rhombohedral Cd1 Mg1 S1 Se1 (space group R3m), -0.75% biaxial strain parallel to (0001) / PET-OMAD-S (machine-learned potential) / mean atomic volume 25.1 Å³ per atom
orthorhombic Al2 Ba1 Se2 Te2 (space group Cccm), [100] axis strained uniaxially by +2% / HSE06 hybrid DFT / calculated smallest valence-to-conduction band gap at the same k-point 3.362 eV
trigonal Hf1 S1 Se5 Ti2 (space group P3m1), using the HfSn$_2$SSe$_5$ cell parameters / PBEsol+DMFT / largest persistent d-electron local moment in the paramagnet 0.051 Bohr magnetons / largest instantaneous d-electron local moment 1.430 Bohr magnetons
hcp ruthenium metal, [11$\bar{2}$0] axis strained uniaxially by -1.5% / GGA-PBEsol / mean atomic volume 13.2 Å³ per atom [measured: unstrained Ru (P63/mmc): volume 13.55 Å³/atom (diffraction)]
orthorhombic H2 I1 Rb1 (space group Pmmn) / r2SCAN meta-GGA / directionally averaged hole effective mass (harmonic mean) 1.524 m0
cubic Sn1 V1 (space group P2$_1$3) / HSE06 hybrid DFT (remark: doubtful: it includes the strain energy of another functional's geometry) / enthalpy of formation 0.12 eV atom⁻¹
rhombohedral Mg1 Te4 Y2 (space group R$\bar{3}$m) / HSE06+D3 (remark: without LO-TO splitting) / highest Γ-point phonon frequency 242 cm⁻¹
CdB2O4 (space group Cccm), +1.6% uniaxial strain along [100] / r²SCAN+D3(BJ)-ATM / mean atomic volume 9.4 Å³ per atom
monoclinic Br1 Cl1 H2 K4 (space group P2/m), under biaxial strain of +3% in the (001) plane, other dimensions fixed / HSE06 hybrid DFT / calculated smallest valence-to-conduction band gap at the same k-point 4.546 eV / ΔE vs. the undeformed cell 4.967 meV/atom / average in-plane normal stress (+ tensile, − compressive) 0.860 GPa
1T-vanadium diselenide, +0.8% biaxial strain parallel to (0001) / r²SCAN+D3(BJ)+SOC / electronic density of states near the Fermi level (within about 0.2 eV) 0.532 states/eV per atom / maximum local spin moment 1.340 Bohr magnetons / maximum absolute site-resolved orbital moment m$_{orb}$ 0.026 Bohr magnetons
orthorhombic Ca2 O3 Sr1 (space group Immm) / GGA-PBEsol (remark: without LO-TO splitting) / highest Γ-point phonon frequency 534 cm⁻¹
orthorhombic Cu2 S3 Si1 (space group Cmc2$_1$), +0.75% biaxial strain parallel to (010) / r2SCAN meta-GGA / static dielectric constant 9.7
cubic Mo1 Ni3 (space group Pm$\bar{3}$n) / r2SCAN meta-GGA / energy relative to the I4/mmm phase 29.17 meV/atom
tetragonal Be2 S1 Se1 (space group P$\bar{4}$m2), under uniaxial strain of +1.6% in the [110] direction, other dimensions fixed / GGA-PBEsol / calculated band gap 2.32 eV
orthorhombic Mg4 O5 Zn1 (space group Immm), at a pressure of 4 GPa / MS2 / calculated smallest valence-to-conduction band gap at the same k-point 4.029 eV
orthorhombic Ag3 Pd5 (space group Cmmm), [010] axis strained uniaxially by +1.6% / GGA-PBEsol / lowest optical phonon frequency at Γ (imaginary shown as negative) 93.65 cm⁻¹